DFT results

compound; space group; lab value; functional; volume [Å³/atom]
Ga₂InAlO₆; R3; -; PBE; 10.4
delta-WN; -; volume = 10.23 Å³/atom (diffraction); r2SCAN; 10.3